Q: What does optB88-vdW give for rhombohedral ordered Ge$_{0.25}$Si$_{0.75}$C (space group R3m) (remark: doubtful: it relaxed to a cell whose proportions differ from the given one's by over 8%)?
A: The mean atomic volume is 12.4 Å3/atom.

Q: What does LDA give for AlVC2 (space group P63mc)?
A: The mean atomic volume is 11.2 Å3/atom.

Task: estimate the revPBE+D3(BJ) result for tetragonal SiS2 (space group I-42d) (remark: doubtful: it relaxed to a cell whose proportions differ from the given one's by over 8%).
Answer: mean atomic volume 19.9 Å3/atom
Experiment gives SiS2 (I-42d) a volume of 21.34 Å³/atom (diffraction).

Task: estimate the GGA-PBE result for NaHo4Co10P10 (space group I4/m).
Answer: mean atomic volume 13.7 Å3/atom

Q: What does SevenNet-l3i5 (machine-learned potential) give for monoclinic Bi$_{4}$AsO$_{4}$I (space group C2/m)?
A: The mean atomic volume is 21.0 Å3/atom.

Q: What does GGA-PBE give for cubic W$_{3}$Nb (space group Pm$\bar{3}$m)?
A: The mean atomic volume is 17.0 Å3/atom.

Q: What does RPBE give for ZrTi3N4 (space group Pm-3m) (-1% uniaxial strain along [001])?
A: The mean atomic volume is 10.5 Å3/atom.

Task: estimate the rigid-ion Morse (force field) result for beta-quartz GeO$_{2}$.
Answer: mean atomic volume 17.1 Å3/atom
Experiment gives GeO2 (P42/mnm) a volume of 9.26 Å³/atom (diffraction).